Calculated properties

TlCu3O2 (space group P-3m1) / HSE06 (remark: doubtful: two programs disagree under PBEsol) / calculated smallest valence-to-conduction band gap at the same k-point 2.071 eV
SrO2 (space group Cmcm), +2.25% uniaxial strain along [001], other dimensions held / HSEsol / calculated smallest valence-to-conduction band gap at the same k-point 4.725 eV
hafnon (HfSiO4) / PBEsol / calculated smallest valence-to-conduction band gap at the same k-point 5.761 eV
NaInSe2 (space group I-42d), on the lattice of NaGaSe2 / HSE06 / calculated smallest valence-to-conduction band gap at the same k-point 2.571 eV
Ag2ZnGeS2Se2 (space group Fmm2) / HSE06 / calculated smallest valence-to-conduction band gap at the same k-point 1.109 eV
LiNbO3-type ZnSnO3 (space group R3c) / PBE0-1/3 / calculated smallest valence-to-conduction band gap at the same k-point 4.694 eV; vs measured: band gap = 3.4 eV
HgInBr (space group F-43m) / HSE06 / calculated smallest valence-to-conduction band gap at the same k-point 2.610 eV
MgZn2Te3 (space group P31m) / MN12-SX / calculated smallest valence-to-conduction band gap at the same k-point 2.206 eV
YHOSe (space group P21/m) / GW (G₀W₀@r2SCAN) / calculated smallest valence-to-conduction band gap at the same k-point 4.369 eV
Rb2SeF6 (space group Fm-3m) / HSE06 / calculated smallest valence-to-conduction band gap at the same k-point 5.798 eV
SrCuSeF (space group P4/nmm), +2% uniaxial strain along [110], other dimensions held / HSE06 / calculated smallest valence-to-conduction band gap at the same k-point 2.320 eV / energy relative to the unstrained structure 2.134 meV per atom / uniaxial normal stress (compression negative) 1.809 GPa; vs measured: SrCuSeF (P4/nmm): band gap = 2.8 eV (film, UV-vis-NIR optical transmission)
K2LiGaF6 (space group Fm-3m) / DD-r2SCANH / calculated smallest valence-to-conduction band gap at the same k-point 12.98 eV